Calculated properties

According to DFT (r2SCAN), ordered Ge0.5Si0.5O2 (Cmmm) (-0.8% biaxial strain in the (001) plane) has an E_strain of 2.168 meV per atom and an average in-plane stress (tensile positive) of -4.278 GPa.
According to rev-vdW-DF2, ordered WS0.5Se0.5Te (P3m1) (at 1 GPa) has a me* of 0.47 m_0.
According to PET-MAD-S 1.6 (machine-learned potential), ordered Zn0.5Cd0.5Sc2Se4 (C2) has an arithmetic mean of the Voigt and Reuss shear moduli of 9.98 GPa, an E_Hill of 26.62 GPa, a Poisson's ratio (Hill) of 0.333, a polycrystalline P-wave velocity of 3.138 km s⁻¹, a transverse elastic wave velocity in the polycrystal of 1.569 km s⁻¹ and a Debye temperature (elastic) of 170.7 K.
According to DFT (LDA), SnSSe (P-3m1) (+1.5% biaxial strain in the (0001) plane, other dimensions held) has a hole effective mass (harmonic mean over directions) of 0.635 m_0.
According to DFT-PBEsol, WCu (P4/mmm) (-3% biaxial strain in the (001) plane) has a unit-cell edge length a of 2.540 Å, a unit-cell edge length c of 4.130 Å, a density ρ of 15.42 g cm⁻³, a mean distance to the closest neighbouring atom of 2.540 Å, a d_min(Cu–first shell) of 2.540 Å and a longest center-to-vertex distance in the Cu coordination polyhedron of 2.737 Å.
According to PET-MAD-S 1.6 (machine-learned potential), 2H-germanium has a cell volume per atom of 23.0 Å^3/atom. When Ge (Fd-3m) is measured, the volume is 22.64 Å³/atom (298 K, diffraction).
According to hybrid DFT (HSE06), Cd3SSeTe (P3m1) has a calculated minimum direct band gap of 0.820 eV.
At the GW (G0W0@PBE) level, YGaN2 (P-4m2) shows a calculated minimum direct band gap of 2.331 eV.